Simulation summary

| Compound | Symmetry | Case | Functional | Remark | Result | measured |
|---|---|---|---|---|---|---|
| gray As | R-3m | at 2 GPa | r2SCAN+D3(BJ) | - | volume per atom 20.6 A^3/atom | As (R-3m) at ambient pressure: volume 21.53 Å³/atom (diffraction) |
| C3H20N4Te10 | Fmm2, #42 | - | LDA | - | computed band gap 0.72 eV | - |
| SnGe4SiN8 | Pm, #6 | +1.8% [100]/[010] shear strain | HSE06@PBE | - | computed direct gap E_g,dir 3.352 eV | - |
| WCoNi2Al4 | P4/mmm, #123 | - | MS-B86bl | - | magnetic moment per atom 0.19 μB/atom | - |
| Co4SSe2Te | C222, #21 | - | PET-OMat-S (machine-learned potential) | - | E_form -0.14 eV/atom | - |
| InNiF3 | Pm-3m, #221 | - | r2SCAN | - | magnetic moment per atom 0.00 μB/atom | - |
| Ta4Mo3 | C2/m | - | MACE-MPA-0 (machine-learned potential) | without LO-TO splitting | highest optical phonon frequency at Γ 229 1/cm | - |
| CaScSb2 | I4/mmm, #139 | - | PBEsol | without LO-TO splitting | highest optical phonon frequency at Γ 258 1/cm | - |